Formula  Symmetry  System  Method  Remark  Calculated band gap E_g [eV]  measured
monoclinic scandium zinc tin nitride (Sc2ZnSnN4)  Pm, monoclinic  -  DFT-PBEsol  -  0.81  -
tetragonal B2PAs  P-4m2, tetragonal  at 4 GPa  hybrid DFT (HSE06)  -  1.77  -
trigonal intermetallic MnNi3Ga2  P-3m1, trigonal  +1.5% biaxial strain in the (0001) plane  DFT (r2SCAN)  -  0.00  -
trigonal calcium magnesium vanadium iodide (CaMgVI6)  P312, trigonal  +1% biaxial strain in the (0001) plane  r2SCANh  -  3.58  -
hexagonal PbMgSSe  P63mc, hexagonal  at 1 GPa  RS-DDH  -  2.10  -
monoclinic Ga4AlAs3N2  C2, monoclinic  at 4 GPa  DFT (r2SCAN)  -  1.07  -
wurtzite MgTe  -  +4.5% shear strain between [11-20] and [1-100]  hybrid DFT (HSE06)  -  3.19  unstrained MgTe (β, wurtzite, P63mc): band gap = 3.49 eV (direct)
Pd3Pt5In4  P-1  -  hybrid DFT (HSE06)  -  0.00  -
hexagonal sodium actinium telluride (NaAcTe2)  P63/mmc, hexagonal  -  DD-PBE0  -  2.45  -
monoclinic Ti6Al3C2N  Cm, monoclinic  -1.2% biaxial strain in the (010) plane  DFT-PBEsol  -  0.00  -
cubic In4Sb3Bi  P-43m, cubic  +4.5% biaxial strain in the (001) plane, other dimensions held  BEEF-vdW  -  0.00  -
monoclinic RbCsI2O6  Pm, monoclinic  -  hybrid DFT (HSE06)  -  4.33  -
cubic sodium gold oxide (Na3AuO)  Pm-3m, cubic  +1% biaxial strain in the (001) plane  hybrid DFT (HSE06)  -  1.77  -
tetragonal Ba2Ag2SeTeH2  P4mm, tetragonal  on the lattice of Ba2Ag2SeTeF2  hybrid DFT (HSE06)  -  2.26  -
orthorhombic intermetallic CoGaAl2  Cmcm, orthorhombic  -  DFT (LDA)  -  0.00  -
brookite (TiO2)  -  +0.8% uniaxial strain along [001]  hybrid DFT (HSE06)  -  3.88  unstrained TiO2 (brookite, Pbca): band gap = 3.2 eV (direct)
orthorhombic Mg2Cd2SeTe3  Fmm2, orthorhombic  -  HISS  -  2.57  -
fluorite-type LuH2  Fm-3m, cubic  +4.5% shear strain between [001] and [110]  hybrid DFT (HSE06)  -  0.00  unstrained LuH2 (Fm-3m): band gap = 0 eV (a metal, no gap)
SiGeO4  P1  +1% biaxial strain in the (100) plane, other dimensions held  DFT (LDA)  -  4.27  -
tetragonal LiLa2CuO2Se2  P-4m2, tetragonal  on the lattice of LiLa2CuO2S2  AM05  -  1.88  -
orthorhombic BaCaNi2Ru2Ge4  C222, orthorhombic  -  hybrid DFT (HSE06)  -  0.00  -
tetragonal lithium yttrium aluminum oxide (Li2YAlO4)  I-42m, tetragonal  on the lattice of Li2LaAlO4  hybrid DFT (HSE06)  -  6.19  -
trigonal lithium mercury bismuth fluoride (LiHgBiF6)  P3, trigonal  -0.5% uniaxial strain along [0001]  DFT (LDA)  -  3.04  -
tetragonal CsKRb2Mg4P4  I4mm, tetragonal  +2% biaxial strain in the (100) plane, other dimensions held  evGW@r2SCAN  -  2.68  -
hexagonal magnesium tin sulfide (MgSnS2)  P63mc, hexagonal  -  MS2  -  1.18  -
orthorhombic rubidium tantalum niobium sulfide (Rb2TaNbS6)  Imm2, orthorhombic  -  optB88-vdW  doubtful: the cells may differ in a second way, such as a distortion that only some of them made, so their differences needn't come from the stated change  1.34  -
CsInCl3  Fm-3m  -  WC  -  1.21  CsInCl3 (charge-ordered distorted double perovskite, I4/m): optical gap = 3.0 eV (300 K, optical absorbance)
orthorhombic scandium gallium aluminum nitride (ScGaAl2N4)  Cmmm, orthorhombic  -  PBE0  -  4.21  -
scheelite-type ScVO4  I41/a, tetragonal  -  hybrid DFT (HSE06)  -  3.98  ScVO4 (I41/amd): optical gap = 3.49 eV (77 K, lowest band of the luminescence excitation spectrum)
orthorhombic intermetallic VCrPt4  Pmmm, orthorhombic  -  PBEsol+SOC  -  0.00  -
rhombohedral Na2SrGeCl6  R3, rhombohedral  on the lattice of Ag2SrGeCl6  DFT (r2SCAN)  -  4.47  -
AlBN2  R3m  at 15 GPa  SCAN  -  3.46  -